Computed values

When RaSrSe2 [R-3m] is calculated with PET-MAD-S 1.6 (machine-learned potential), the lowest optical-branch frequency at the BZ center (negative for an imaginary mode) is 70.72 cm⁻¹.
When AgCuGa$_{2}$O$_{4}$ [P$\bar{6}$m2, #187] (biaxially strained by -3.6% in the (0001) plane) is calculated with PET-OMat-S (machine-learned potential), the E$_{strain}$ is 27.99 meV atom⁻¹ and the average in-plane stress (tensile positive) is -11.23 GPa.
When In$_{2}$Ga$_{3}$P$_{2}$As$_{3}$ [Imm2, #44] (biaxially strained by +2% in the (001) plane) is calculated with DFT-r2SCAN, the E$_{strain}$ is 6.258 meV atom⁻¹ and the average in-plane stress (tensile positive) is 2.047 GPa.
When Zr$_{8}$Sn$_{3}$Ge [P422, #89] is calculated with DFT-PBEsol, the elastic modulus C$_{33}$ is 215.9 GPa, the elastic modulus C$_{44}$ is 94.85 GPa, the Poisson's ratio from the Hill-averaged bulk and shear moduli is 0.239, the polycrystalline P-wave velocity is 5.324 km s⁻¹, the transverse elastic wave velocity in the polycrystal is 3.120 km s⁻¹ and the Θ$_{D}$ (elastic) is 370.1 K.
When Hf$_{4}$InGaN$_{2}$ [P$\bar{6}$m2, #187] is calculated with DFT-r2SCAN, the formation energy from the elements is -1.18 eV per atom.
We ran r2SCAN+SOC on KAgPCl6 [C2] and found that its average volume per atom is 27.6 Å³ per atom.
We ran DFT-r2SCAN on coesite (SiO2) [C2/c] (-0.5% biaxial strain in the (010) plane) and found that its lattice constant a is 7.112 Å, its lattice parameter b is 12.43 Å, its cell parameter along the c axis is 7.098 Å, its volumetric mass density is 2.925 g/cc, its average distance from each atom to its closest neighbor is 1.609 Å and its shortest Si–neighbor distance in the first coordination shell is 1.598 Å. Experiment gives SiO2 (C2/c) a = 7.146, b = 12.392, c = 7.178 Å (single crystal, single-crystal X-ray diffraction, on the paper's own axes). Experiment gives unstrained SiO2 (α tridymite, C2/c) a density of 2270 kg/m³.
We ran CAM-B3LYP on Pb2SnS2Te [P-3m1] (at 2 GPa) and found that its theoretical lowest direct bandgap is 2.676 eV.
We ran DFT (LDA) on YZn$_{2}$Ge [P4/mmm, #123] and found that its lowest optical-branch frequency at the BZ center (negative for an imaginary mode) is 84.57 cm⁻¹.
When HfNb$_{2}$Si$_{2}$C$_{5}$ [P3m1, #156] is calculated with MS-PBEl, the formation energy from the elements is 0.00 eV per atom.
When NaH$_{2}$N [P$\bar{4}$2$_{1}$m, #113] (biaxially strained by -1% in the (001) plane) is calculated with HSE06+D3, the theoretical lowest direct bandgap is 4.085 eV, the E$_{strain}$ is 0.432 meV atom⁻¹ and the average in-plane stress (tensile positive) is -0.567 GPa.
When TiAl2Si [Cmcm] is calculated with DFT-r2SCAN, the volumetric mass density is 3.527 g/cc, the average distance from each atom to its closest neighbor is 2.537 Å, the lattice constant a is 3.661 Å, the lattice parameter b is 9.067 Å, the cell parameter along the c axis is 7.371 Å and the average distance from the Ti site to its 13 nearest neighbors is 2.900 Å.